* GdFeO3 (space group Pnma): revPBE enthalpy of formation -2.2 eV per atom [measured: formation enthalpy -1360 kJ/mol (298.15 K, solid-state electrochemical cells and DSC)]
* KH3Se2O6 (space group Pbcn, #60): LAK enthalpy of formation -1.1 eV per atom [measured: formation enthalpy -1329.1 kJ/mol, or -1.1479 eV/atom (polycrystal, 298.15 K, solution calorimetry)]